Calculated properties

crystal & space group & case & functional & remark & result & lab value \\
\hline
NaCl-type TbN & - & - & HSE & 4f levels left out & calculated E$_{g}$ 0.8 eV & - \\
luzonite Cu$_{3}$AsS$_{4}$ & - & compare: mixture & PBEsol against the same mixture & - & PBEsol energy relative to the mixture of competing phases 25 meV atom⁻¹ & - \\
MnFeO3 & P1 & - & r²SCAN & - & volume 10 Å³/atom & - \\
Li2PdCr2O8 & P-1 & - & r²SCAN & - & volume 12 Å³/atom & - \\
HoTlTe$_{2}$ & R$\bar{3}$m & - & GGA-PBE & 4f levels left out & calculated smallest valence-to-conduction band separation at the same k-point 1.50 eV & - \\
Tl$_{2}$GeF$_{6}$ & Fm$\bar{3}$m & - & r²SCAN & - & enthalpy of formation -2.5 eV per atom & - \\
BeMnSrAs$_{2}$ & P4/nmm & - & r2SCAN+rVV10 & - & volume 20 Å³/atom & - \\
Cr$_{2}$SrAs$_{2}$ & I4/mmm & - & r²SCAN & - & calculated E$_{g}$ 0.0 eV & band gap 0 eV (metallic, no gap) \\
La$_{5}$Ge$_{3}$ & C2/m & non-spin-polarized & r2SCAN+rVV10 & - & volume 30 Å³/atom & - \\
Ni$_{5}$BaP$_{3}$ & Cmcm & - & r²SCAN & - & net spin moment 0.0 Bohr magnetons per atom & - \\
CaMgMnN2 & P-3m1 & element: Mn & PBEsol+U+V (U and V by linear response) & - & E$_{g}$ (PBEsol+U+V) 0.98 eV & - \\
Sr$_{3}$K$_{2}$O$_{4}$ & P$\bar{3}$m1 & - & r²SCAN & - & volume 22 Å³/atom & - \\